Compound, Space group, System, Method, Result, experiment
orthorhombic CoRuAs2, Pmn2_1, -, DFT-r2SCAN, volume 14.4 Å3/atom, -
orthorhombic selenium(IV) oxide, Pna2_1, -, r2SCAN+rVV10, self-trapped hole (STH) binding energy 0.39 eV; ε_STH − ε_VBM 1.22 eV, -
Sc7V9O24, P1, (11-3) surface, r2SCAN+U, E_ads(CO) on a metal or metalloid ion -0.67 eV, -
CuTaS3, P-1, -, DFT-HSE06, calculated band gap 0.57 eV, "CuTaS3 (Pnma): optical gap = 1.0 eV (roughly, at an unstated temperature, by diffuse reflectance, on a powder)"
Lu15AlTi8O40, P1, -, r2SCANh, magnetic moment per atom 0.00 Bohr magnetons per atom, -
triclinic aluminum trifluoride, P1, -, DFT-r2SCAN, compression modulus 47 GPa, "AlF3 (R-3c): bulk modulus = 53.06 GPa (powder, 295 K, diamond-anvil X-ray diffraction)"
monoclinic zinc diazide, P2_1/c, -, r2SCAN+rVV10, modulus of rigidity (G) 12 GPa; modulus of elasticity 33 GPa, -
monoclinic Fe5Ni4, C2/m, -, DFT-r2SCAN, mass density 8.38 g/cm^3; energy relative to the most stable decomposition products 76 meV per atom; cohesive energy 4.68 eV per atom; Fermi-level density of states 0.69 per eV per atom, -